CsMnPO3F3 (P21): calculated and measured properties

Volume. Calculations give 15.84 Å³/atom with r2SCAN+U. Measurements give 15.68 Å³/atom (100 K, diffraction).